Simulation summary

According to MACE-MPA-0 (machine-learned potential), monoclinic NbTe2 (C2/m) has a volume of 27.6 Å³ per atom. When NbTe2 (C2/m) is measured, the volume is 26.20 Å³/atom (diffraction).
According to HSE06, Ni₈B₃C (P422) has a volume of 8.5 Å³ per atom.
According to MACE-MPA-0 (machine-learned potential), zirconium tungsten nitride (ZrWN₂) (P6̄) has a volume of 11.6 Å³ per atom.
At the GFN1-xTB (tight binding) level, Ga4BP5 (I-4m2) shows a volume of 20.3 Å³ per atom.